DFT-r2SCAN predicts that delafossite CuGaO2 (+1.12% shear strain between [1-100] and [0001]) has a theoretical energy gap of 1.27 eV. Experimentally, unstrained CuGaO2 (R-3m) has a band gap of 2.55 eV (powder, optical absorption). r2SCANh predicts that TiVF6 (space group I4/mmm) (on the lattice of ZrVF6) has a theoretical energy gap of 1.37 eV.